- ZnFe2O4 in P21/m: r2SCAN+U max. atomic moment 3.76 μB, μ0M 0.00 T, E(lowest non-FM order) − E(FM) -219 meV per magnetic atom [lab value: ZnFe2O4 (Fd-3m): ordered moment 3 μB (single crystal, for Fe, 6 K, single-crystal neutron diffraction); ZnFe2O4 (cubic spinel, Fd-3m): saturation magnetisation 0.289 T (film, nanostructure, 298 K, as-sputtered in 27 mTorr O2, nanocrystalline, cation-disordered)]
- Zr16AsO31 in P1: DFT (r2SCAN) (remark: the magnetic order is undecided) max. atomic moment 0.30 μB, μ0M 0.02 T, E(lowest non-FM order) − E(FM) 0.0 meV per magnetic atom
- WC-type TaC: DFT (r2SCAN) max. atomic moment 0.26 μB, μ0M 0.33 T, abs(P(EF)) 10 %
- Cr1 Cu1 O4 in P2₁: r2SCAN+U+rVV10 max. atomic moment 0.69 μB, μ0M 0.00 T, E(lowest non-FM order) − E(FM) -25.3 meV per magnetic atom